First-principles data

Experiment gives SrSi (Cmcm) a formation enthalpy of -103.4 kJ/mol, or -0.5358 eV/atom (powder, 298 K, Knudsen effusion mass spectrometry and weight loss). Calculations on strontium monosilicide (Cmcm, orthorhombic) with RPBE yield a formation energy of -0.54 eV/atom.